Task: estimate the r²SCAN (on a learned potential's structures, which DFT didn't relax again where its forces were small, with any size correction from that potential's own relaxations) result for reidite (ZrSiO4) in I41/a.
Answer: migration energy E_m of Cu_i along the easiest route 0.6 eV

Q: What does r2SCAN meta-GGA give for MgRuSb in P4/nmm?
A: The shear modulus G is 43 GPa and the modulus of elasticity is 112 GPa.

Q: What does r2SCAN meta-GGA give for Al4SiC4 in P63mc?
A: The high-frequency dielectric constant ε_∞ (r2SCAN) is 7.11.

Task: estimate the r²SCAN+rVV10 result for Cu3SiTe4 in I-42m.
Answer: ρ_calc 5.99 g cm⁻³, E_hull (compound itself excluded from the hull) -9 meV per atom, cohesive energy per atom 3.52 eV atom⁻¹ and electronic DOS g(E_F) 0.48 per eV per atom

Task: estimate the r2SCAN meta-GGA result for Ti6AuGa in Pm-3.
Answer: V/N 16 Å3/atom

Q: What does r2SCAN meta-GGA give for Zr6ZnGa in Pm-3?
A: The V/N is 21 Å3/atom.

Q: What does DFT (PBEsol) give for Rh2WO6 in P42/mnm?
A: The K_0 is 261 GPa.

Q: What does r2SCAN meta-GGA give for melilite-type Ca2ZnSi2O7?
A: The V/N is 13 Å3/atom.
In experiments on Ca2ZnSi2O7 (P-421m), the volume is 12.80 Å³/atom (diffraction).

Q: What does r2SCAN meta-GGA give for the (121) surface of orthorhombic LuFeO3 in Pnma?
A: The H2 adsorption energy ΔE_ads in the molecular state from r2SCAN is -0.22 eV.

Task: estimate the r2SCAN meta-GGA result for a (110) slab of HgZn4Se4S in Imm2.
Answer: specific surface energy 0.5 J/m²

Task: estimate the r²SCAN+rVV10 result for Ag2WS4 in I-42m.
Answer: magnetic moment 0.0 μ_B/atom

Task: estimate the r2SCAN meta-GGA result for ZnAl10O16 in R3m.
Answer: ρ_calc 3.92 g cm⁻³, E_hull (compound itself excluded from the hull) 29 meV per atom and cohesive energy per atom 6.24 eV atom⁻¹